Zn4SeTe3 in R3m was studied in PBEsol, where its theoretical min. direct gap equals 0.632 eV. Within HSE06@PBE, BaBiO2Br in I4mm is found to have a theoretical min. direct gap of 3.711 eV. orthorhombic Al₂SeS in Pmn2₁ ([001] axis strained uniaxially by +0.5%) was studied in HSE06@PBE, where its theoretical min. direct gap equals 2.461 eV. Within r2SCAN, Al2GaP2As in P3m1 is found to have a theoretical min. direct gap of 2.067 eV. ZrHfO4 in Pnc2 was studied in PBE+U+D3(BJ)-ATM, where its theoretical min. direct gap equals 4.466 eV. cuprite (Cu₂O) ([111] axis strained uniaxially by -1.5%) was studied in HSE06+D3(BJ), where its theoretical min. direct gap equals 2.095 eV. When unstrained Cu2O (cuprite, Pn-3m) is measured, the band gap is 2.06 eV. Within GLLB-SC, rock-salt PbTe (+2.4% strain along [001], no Poisson relaxation) is found to have a theoretical min. direct gap of 1.387 eV. Measurements on unstrained PbTe (rocksalt, Fm-3m) find a smallest direct gap of 0.32 eV (300 K, direct). Within GW (G0W0 from LDA), zinc-blende ZnS is found to have a theoretical min. direct gap of 3.152 eV. When it is measured, the band gap is 3.66 eV (β). Within HSE06, hexagonal AlB₃N₄ in P-6m2 is found to have a theoretical min. direct gap of 3.849 eV. orthorhombic SnSe₂ in Ibam ([100] axis strained uniaxially by +1%) was studied in HSE06@PBE (remark: doubtful: the k-points may have missed a band edge, or a crossing of bands), where its theoretical min. direct gap equals 2.367 eV. Experimentally, unstrained SnSe2 (CdI2 type, P-3m1) has a smallest direct gap of 1.62 eV (single crystal, 300 K, forbidden direct transitions, optical absorption edge). Within GW (G0W0 from PBE), orthorhombic InGa₂P₃ in Imm2 (+2% equibiaxial strain in (001), other strain components zero) is found to have a theoretical min. direct gap of 1.740 eV. Pb2TiSnO6 in Pmm2 was studied in PBEsol, where its theoretical min. direct gap equals 2.105 eV. Within PBE0@PBE, SnSSe in R3m (-1.6% uniaxial strain along [1-100]) is found to have a theoretical min. direct gap of 1.793 eV. orthorhombic tridymite (SiO2) in C2221 (+1.5% uniaxial strain along [010]) was studied in HSE06@PBE, where its theoretical min. direct gap equals 7.388 eV. In the lab, unstrained SiO2 (P42/mnm) shows an optical gap of 8.75 eV (single crystal, 290 K, optical absorption threshold). GeSi2O6 in C222 (+1% uniaxial strain along [100]) was studied in PBEsol, where its theoretical min. direct gap equals 4.318 eV. Within r2SCAN, cinnabar-type HgSe is found to have a theoretical min. direct gap of 0.947 eV. Measurements on HgSe (F-43m) find a band gap of 0.0 eV (zero-gap material).